PET-OMAD-S (machine-learned potential) predicts that rock-salt KCl in Fm-3m (remark: without LO-TO splitting) has a highest Γ-point phonon frequency of 135 cm⁻¹. Measurements on KCl (Fm-3m) find a highest zone-centre phonon of 145.4 cm⁻¹. MACE-MPA-0 (machine-learned potential) predicts that AlNbPd2 in No. 123 (under an applied pressure of 2 GPa) (remark: without LO-TO splitting) has a highest Γ-point phonon frequency of 304 cm⁻¹. HSE06 hybrid DFT predicts that ordered Cd0.25Mg0.75Te in No. 25 (remark: without LO-TO splitting) has a highest Γ-point phonon frequency of 275 cm⁻¹. r²SCAN+D3(BJ) gives ZrO2 (zirconia) in No. 137 (remark: without LO-TO splitting) a highest Γ-point phonon frequency of 656 cm⁻¹. In the lab, ZrO2 (P42/nmc) shows a highest zone-centre phonon of 648 cm⁻¹ (tetragonal, powder, Raman spectroscopy). HSE06 hybrid DFT predicts that AuCsCuTe2 in No. 67 (remark: doubtful: it relaxed to a cell whose proportions differ from the given one's by over 8%; without LO-TO splitting) has a highest Γ-point phonon frequency of 194 cm⁻¹. r2SCAN meta-GGA predicts that ordered Cd0.8Zn0.2Se0.2Te0.8 in No. 119 (-2.25% biaxial strain in (001), no Poisson relaxation) (remark: without LO-TO splitting) has a highest Γ-point phonon frequency of 194 cm⁻¹. DFT-LDA gives Cl4HgTi2 in No. 12 (under an applied pressure of 0.5 GPa) (remark: without LO-TO splitting) a highest Γ-point phonon frequency of 425 cm⁻¹. DFT (PBEsol) predicts that MgO4Pb3 in No. 215 (remark: without LO-TO splitting) has a highest Γ-point phonon frequency of 440 cm⁻¹. PET-OMAD-S (machine-learned potential) gives K2Te5 in No. 12 (remark: without LO-TO splitting) a highest Γ-point phonon frequency of 134 cm⁻¹. r2SCAN meta-GGA gives BaMg5P4 in No. 164 (uniaxial [1-100] strain of +2.25%, laterally clamped) (remark: without LO-TO splitting) a highest Γ-point phonon frequency of 354 cm⁻¹. PET-OMat-S (machine-learned potential) predicts that Ge2NbO8Zr in No. 71 (under an applied pressure of 5 GPa) (remark: without LO-TO splitting) has a highest Γ-point phonon frequency of 764 cm⁻¹. r2SCAN meta-GGA gives AsCo2SiY in No. 107 (with the lattice vectors of YCo2SiP) (remark: without LO-TO splitting) a highest Γ-point phonon frequency of 427 cm⁻¹.